Calculated properties

Compound; Space group; Case; observed; Theory; Mean atomic volume [Å^3/atom]
Bi2PbS4; #166; -1% biaxial strain in the (0001) plane; unstrained Bi2PbS4 (Pnma): volume 25.03 Å³/atom (diffraction); r2SCAN+rVV10; 25.9
Al4NiPtAgCo; #47; -; -; PBEsol; 13.2
W3MoSi8; Cmmm; -; -; PBEsol; 13.4
Al3Nb4; #191; -; -; PET-OMAD-S (machine-learned potential); 16.4